{"formula": "tetragonal ordered In0.2Ga0.8N", "sg": "I-4, #82", "xc": "HSE06 hybrid DFT", "magnetic moment per atom [Bohr magnetons per atom]": 0.00}
{"formula": "rhombohedral Tl2Se", "sg": "R-3m, #166", "case": "temperature: 300", "xc": "Boltzmann equation in PET-MAD, on a structure that the potential relaxed and DFT didn't", "average phonon linewidth as a percentage of frequency at 300 K from a BTE calculation with a machine learning potential (MLP) [%]": 5.90}
{"formula": "foordite (SnNb2O6)", "measured": "volume = 12.87 Å³/atom (diffraction)", "xc": "r²SCAN+rVV10", "cell volume per atom [Å³ per atom]": 12.9}
{"formula": "hexagonal Sr2AlRhO6", "sg": "P63/mmc, #194", "xc": "r2SCAN meta-GGA", "ρ_calc [g/cm³]": 5.67, "energy relative to the most stable decomposition products [meV/atom]": 22, "cohesive energy E_c [eV atom⁻¹]": 5.37, "DOS at E_F [per eV per atom]": 0.32}